According to PBE+rVV10L, Sc3GaC [Pm-3m] has a bulk modulus B of 103 GPa. At the MACE-MPA-0 (machine-learned potential) level, galena (PbS) [Fm-3m] (started as rocksalt) shows a bulk modulus B of 50 GPa. Experimentally, it has a bulk modulus of 51 GPa (alpha, rock salt (B1), angle-dispersive powder XRD in DAC). According to PBE, face-centered cubic cobalt has a bulk modulus B of 214 GPa. In experiments on it, the bulk modulus is 187 GPa (fcc). At the PET-MAD-S 1.6 (machine-learned potential) level, ZrSiC2 [P63mc] shows a bulk modulus B of 158 GPa. At the PET-OMAD-S (machine-learned potential) level, ordered Rb0.5K0.5Br0.5I0.5 [P4/mmm] shows a bulk modulus B of 12 GPa. At the PBE level, ordered Mg0.5Zn0.5Se [R-3m] (remark: doubtful: the cell is unstable against strain in DFT) shows a bulk modulus B of 66 GPa. At the PET-OMat-S (machine-learned potential) level, Co2Ag3Ru [P2/m] shows a bulk modulus B of 118 GPa. According to MACE-MPA-0 (machine-learned potential), ordered Mg0.2Zn0.8S0.8Se0.2 [R3m] has a bulk modulus B of 64 GPa. At the PBE level, TaRuRhCo [Pmmm] shows a bulk modulus B of 261 GPa. According to GFN1-xTB (tight binding), ordered AlP0.75As0.25 [Cm] has a bulk modulus B of 69 GPa. According to PBE, NaZrS2 [R3m] has a bulk modulus B of 60 GPa. At the EAM (force field) level, Ni7Au [P4/mmm] shows a bulk modulus B of 167 GPa.